Calculated properties

crystal  symmetry  system  functional  calculated bandgap [eV]  measured
InGa2AlP4  Cm  -  MS2  1.50  -
Nb2C  P-3m1  +1.6% biaxial strain in the (0001) plane  r2SCAN meta-GGA  0.00  unstrained NbC0.5 (alloy, orthorhombic): band gap = 0 eV (a metal, no gap)
vacancy-ordered double perovskite Rb2TeCl6  Fm-3m  -1.2% biaxial strain in the (001) plane  PBE0@PBE  4.08  unstrained Rb2TeCl6 (Fm-3m): optical gap = 2.38 eV (300 K, diffuse reflectance)
Bi2SbTe3  P-3m1  biaxially strained by -1.6% in the (0001) plane  DFT (PBEsol)  0.00  -
Co3Au3Sn2  P-6m2  biaxially strained by +3% in the (0001) plane  DFT-LDA  0.00  -
Au7Ag  Pmmm  ε_[001] = -0.75%, uniaxial  DFT (PBE)  0.00  -
VCrMo4N6  P3m1  -  DFT (PBE)  0.00  -
Pb4Zn2SeTe5  Pm  ε_[100] = +0.5%, uniaxial  PBE0@PBE  1.61  -
Hf3SnO8  P2/m  pressure: 3 GPa  HSE06 hybrid DFT  4.71  -
ScNbO4  P-4m2  -  GW (G0W0@PBE)  3.05  ScNbO4 (monoclinic wolframite-type, P2/c): band gap = 4.8 eV (powder, UV-vis diffuse reflectance)
CoNi2Cu  I-4m2  -  MS2  0.00  -
In2GaAlSe6  Cm  -  mBJ  1.12  -